DFT results

compound & space group & system & theory & remark & result & measured \\
\hline
orthorhombic AgAlO₂ & - & - & r2SCAN0 & - & calculated widest gap near the Fermi level 3.466 eV; calculated gap between filled and empty levels 3.466 eV & band gap = 2.95 eV (powder) \\
Ca2Mg2SiGe & Imma & - & hybrid DFT (HSE06) & - & calculated band gap 0.50 eV & - \\
Pt₄Zn₂CdAl & Amm2 & - & DFT (r2SCAN) & - & energy of formation -0.64 eV per atom & - \\
Zr₃CuAl₃Si₂(10-10) slab & P-62m & 5.8 Å film & hybrid DFT (HSE06) & doubtful: it includes the strain energy of another functional's geometry & surface energy 1.84 J/m² & - \\
HfZrVS6 & R3 & neutral Zr vacancy, 36-atom cell & rVV10 & - & density of states within about 0.4 eV of the Fermi level 0.246 states/eV per atom; net spin moment of the cell 0.000 μB; largest spin moment on one atom 0.000 μB & - \\
Y₇AuO₁₂ & P1 & close pair & DFT-PBEsol & doubtful: the cell isn't fully relaxed & calculated widest gap near the Fermi level 1.704 eV; calculated gap between filled and empty levels 1.704 eV & - \\
CoVS₃ & P2₁/m & - & GAM & doubtful: it includes the strain energy of another functional's geometry & energy of formation -0.19 eV per atom & - \\
Ca₃IrIn₃Ge₂(10-10) slab & P-62m & 19.0 Å film & DFT-PBEsol & - & work function 3.23 eV & - \\
Mo₈C₃P & P422 & - & optB88-vdW & doubtful: it includes the strain energy of another functional's geometry & energy of mixing from Mo2P and Mo2C in the I4/mcm structure 47.17 meV/atom & - \\
In₅Al₂Sb₇ & P1 & neutral Vac_In center (site 3 of 3), 42-atom cell, from the pure elements & PET-OMat-S+D3(BJ) (machine-learned potential) & - & defect formation energy 1.97 eV & - \\
Pd₂CuIn(100) slab & I4/mmm & 6.1 Å film & vdW-DF3-opt1 & - & work function 4.66 eV & - \\
CoNi₂Zn(11-20) slab & R-3m & 7.5 Å film & vdW-DF2 & doubtful: it includes the strain energy of another functional's geometry & surface energy 1.17 J/m² & - \\
PtAu₃In₂(100) slab & C2/m & 6.3 Å film & hybrid DFT (HSE06) & doubtful: it includes the strain energy of another functional's geometry & surface energy 0.90 J/m² & - \\
PdNiGe & P4/nmm & Mo_Ni center, 1 in 8 & hybrid DFT (HSE06) & - & density of states within about 0.4 eV of the Fermi level 0.325 states/eV per atom & - \\
CsKAs₃ & Fmmm & - & DFT (r2SCAN) & - & volume 36.4 Å³ per atom & - \\
Al₂B₃N₅ & Imm2 & Ge_B center (site 2 of 2), 1 in 15 & DFT-PBEsol & - & substitution energy 4.11 eV & - \\
ordered Mg₀.₅Cd₀.₅S(010) slab & Pna2₁ & 12.2 Å film & HSE12 & - & ionization potential 7.23 eV & - \\
Ba₂PrSbO₆ & R-3 & neutral Vac_Pr center, 40-atom cell & DFT (r2SCAN) & - & calculated gap between filled and empty levels 1.210 eV & - \\
WRu₃Si₂ & P4/mmm & - & MS1 & doubtful: it includes the strain energy of another functional's geometry & energy of formation -0.45 eV per atom & - \\
Ta4Nb2C5 & C2/m & (110) surface, 9.0 Å film & DFT (r2SCAN) & - & calculated band gap 0.00 eV & - \\
MnFe₆Co & I4/mmm & neutral Vac_Fe center (next to 2 Co, 4 Fe and 2 Mn), 32-atom cell, from the pure elements & SevenNet-l3i5 (machine-learned potential) & doubtful: it relaxed to a cell whose proportions differ from the given one's by over 8% & defect formation energy 1.24 eV & - \\
CrAg₇ & Fm-3m & neutral Ag_Cr center, 32-atom cell, Cr-rich & DFT (r2SCAN) & - & defect formation energy -0.82 eV & - \\
NbMo & P4/nmm & (100) surface, 4.5 Å film & r2SCAN+SOC & - & density of states within about 0.2 eV of the Fermi level 1.055 states/eV per atom & - \\
RbKBrI & P4/mmm & S_I center, 1 in 8 & DFT (r2SCAN) & - & net spin moment of the cell 0.999 μB; largest spin moment on one atom 0.514 μB & - \\